Formula  Space group  Theory  Cell volume per atom [A^3/atom]  measured
ZnGeAsP  R3m, #160  DFT-r2SCAN  21.4  -
HoRhZn  Pnma  DFT-r2SCAN  18.3  -
PtAsS  Pca21, #29  DFT-r2SCAN  18.0  -
K2LiPu3O12  R-3m  DFT-r2SCAN  16.5  -
Al3ZrSc5  P63/mcm, #193  DFT-r2SCAN  21.1  -
Nb2V4C3S3  C2/c  DFT-r2SCAN  12.3  -
CmFeC2  Amm2, #38  DFT-r2SCAN  13.1  -
ScHfB4  Immm  DFT-r2SCAN  9.9  -
Zn3Ni12Ti  P4/mmm, #123  DFT-r2SCAN  11.1  -
GaBaLiAs2  C2/m, #12  DFT-r2SCAN  24.2  -
InScNa2S4  P2/m, #10  DFT-r2SCAN  20.6  -
YbNiGa2  Cmcm  DFT-r2SCAN  17.1  -
Ga3AgPt4Ba2  P-4m2, #115  DFT-r2SCAN  21.3  -
MgIn4Bi3  P-1  r2SCAN+rVV10  28.8  -
InCd2TlBr6  C2/c, #15  r2SCAN+rVV10  32.2  -
Sn8ZnLa4  Pmm2, #25  DFT-r2SCAN  28.8  -
TcCu2RbBr8  C2/m, #12  r2SCAN+rVV10  29.3  -
Zr2NiPd  Amm2  DFT-r2SCAN  17.9  -
CuY2Ge  Amm2, #38  DFT-r2SCAN  22.6  -
Ni5UGe3  Pnma, #62  DFT-r2SCAN  13.8  volume = 14.04 Å³/atom (diffraction)
ordered TiGa0.5Al1.5  Cmmm, #65  DFT-r2SCAN  15.6  -
CuPd4Mn3  Fmmm, #69  DFT-r2SCAN  14.4  -
NiSr2F8  C2/m, #12  r2SCAN+U  14.5  -
Pd5Fe2Mn  Pbam, #55  DFT-r2SCAN  14.4  -